DFT results

At the r²SCAN level, La2BiF11 (Ibam) (remark: has imaginary modes; without LO-TO splitting) shows a highest-frequency Γ mode without LO–TO splitting of 566 cm⁻¹. At the r²SCAN level, CoSn2 (I4/mcm, #140) (remark: without LO-TO splitting) shows a highest-frequency Γ mode without LO–TO splitting of 225 cm⁻¹. At the r²SCAN level, Ba3Sc2H2O5 (I4/mmm, #139) (remark: without LO-TO splitting) shows a highest-frequency Γ mode without LO–TO splitting of 829 cm⁻¹. At the r²SCAN+U level, MnHf(AsO4)2 (I-4m2, #119) (remark: without LO-TO splitting) shows a highest-frequency Γ mode without LO–TO splitting of 927 cm⁻¹. At the PBEsol+U level, Sr2Cu3O5 (Immm, #71) (remark: has imaginary modes; without LO-TO splitting) shows a highest-frequency Γ mode without LO–TO splitting of 561 cm⁻¹. At the r²SCAN level, Cu2MgSiSe2S2 (Fmm2, #42) (remark: without LO-TO splitting) shows a highest-frequency Γ mode without LO–TO splitting of 467 cm⁻¹. At the r²SCAN level, RbCd(CO3)F (P-6m2, #187) (remark: has imaginary modes; without LO-TO splitting) shows a highest-frequency Γ mode without LO–TO splitting of 1471 cm⁻¹. Measurements on RbCd(CO3)F (P-6m2) find a highest zone-centre phonon of 1442 cm⁻¹ (powder, FTIR absorption in KBr). According to r²SCAN, KAs4O6(N3) (P6/mmm, #191) (remark: without LO-TO splitting) has a highest-frequency Γ mode without LO–TO splitting of 2118 cm⁻¹. At the r²SCAN level, Ti4N3 (Cmmm, #65) (remark: without LO-TO splitting) shows a highest-frequency Γ mode without LO–TO splitting of 630 cm⁻¹. According to r²SCAN, Rb2CaP2O6 (R-3m) (remark: without LO-TO splitting) has a highest-frequency Γ mode without LO–TO splitting of 1073 cm⁻¹. According to r²SCAN+rVV10, AlSiTe3 (P-31m, #162) (remark: without LO-TO splitting) has a highest-frequency Γ mode without LO–TO splitting of 508 cm⁻¹. At the r²SCAN+rVV10 level, Y2Te3 (C2/m, #12) (remark: without LO-TO splitting) shows a highest-frequency Γ mode without LO–TO splitting of 195 cm⁻¹. According to r²SCAN, Y3CuGeS7 (P6_3, #173) (remark: without LO-TO splitting) has a highest-frequency Γ mode without LO–TO splitting of 425 cm⁻¹. According to r²SCAN, pyrochlore Nd2Tc2O7 (remark: without LO-TO splitting) has a highest-frequency Γ mode without LO–TO splitting of 708 cm⁻¹. According to r²SCAN+U, Sr6YCr(BO3)6 (R-3) (remark: without LO-TO splitting) has a highest-frequency Γ mode without LO–TO splitting of 1317 cm⁻¹. At the r²SCAN level, BiSnO2F (P2_1/m, #11) (remark: without LO-TO splitting) shows a highest-frequency Γ mode without LO–TO splitting of 512 cm⁻¹. According to r²SCAN, MgNi6Ge6 (P6/mmm, #191) (remark: has imaginary modes; without LO-TO splitting) has a highest-frequency Γ mode without LO–TO splitting of 344 cm⁻¹. At the r²SCAN level, Ag3HfF8 (Pm-3m) (remark: has imaginary modes; without LO-TO splitting) shows a highest-frequency Γ mode without LO–TO splitting of 509 cm⁻¹. At the r²SCAN level, Ba5Zn2(BO3)4F2 (C2/c, #15) (remark: without LO-TO splitting) shows a highest-frequency Γ mode without LO–TO splitting of 1347 cm⁻¹. At the r²SCAN+rVV10 level, ZnC4N6 (Pnma, #62) (remark: has imaginary modes; without LO-TO splitting) shows a highest-frequency Γ mode without LO–TO splitting of 2356 cm⁻¹. At the r²SCAN level, MgHgO2 (C2/c, #15) (remark: without LO-TO splitting) shows a highest-frequency Γ mode without LO–TO splitting of 639 cm⁻¹. At the r²SCAN level, Sr2Cu(AsO4)2 (C2/m, #12) (remark: without LO-TO splitting) shows a highest-frequency Γ mode without LO–TO splitting of 902 cm⁻¹. At the r²SCAN level, Ag2GaS3 (Cc) (remark: without LO-TO splitting) shows a highest-frequency Γ mode without LO–TO splitting of 347 cm⁻¹. At the r²SCAN+U level, LiVO(AsO4) (Pnma, #62) (remark: without LO-TO splitting) shows a highest-frequency Γ mode without LO–TO splitting of 1004 cm⁻¹. At the r²SCAN level, Sr2BiNbO6 (Pn-3) (remark: has imaginary modes; without LO-TO splitting) shows a highest-frequency Γ mode without LO–TO splitting of 754 cm⁻¹. According to r²SCAN, BaLa2(Te3O8)(TeO3)2 (C2/c, #15) (remark: without LO-TO splitting) has a highest-frequency Γ mode without LO–TO splitting of 810 cm⁻¹. According to r²SCAN, Dy5Ni2Sb (I4/mcm, #140) (remark: without LO-TO splitting) has a highest-frequency Γ mode without LO–TO splitting of 152 cm⁻¹. At the r²SCAN+U level, Mn2TiSnO6 (R3, #146) (remark: without LO-TO splitting) shows a highest-frequency Γ mode without LO–TO splitting of 730 cm⁻¹. At the r²SCAN+rVV10 level, ZnIn2Se4 (P-42m, #111) (remark: without LO-TO splitting) shows a highest-frequency Γ mode without LO–TO splitting of 216 cm⁻¹. According to r²SCAN, CsSb2F7 (C2/c) (remark: without LO-TO splitting) has a highest-frequency Γ mode without LO–TO splitting of 561 cm⁻¹. According to PBEsol+U, thortveitite-type Mn2V2O7 (remark: without LO-TO splitting) has a highest-frequency Γ mode without LO–TO splitting of 865 cm⁻¹. At the r²SCAN level, CaAgAs (Pnma, #62) (remark: without LO-TO splitting) shows a highest-frequency Γ mode without LO–TO splitting of 231 cm⁻¹.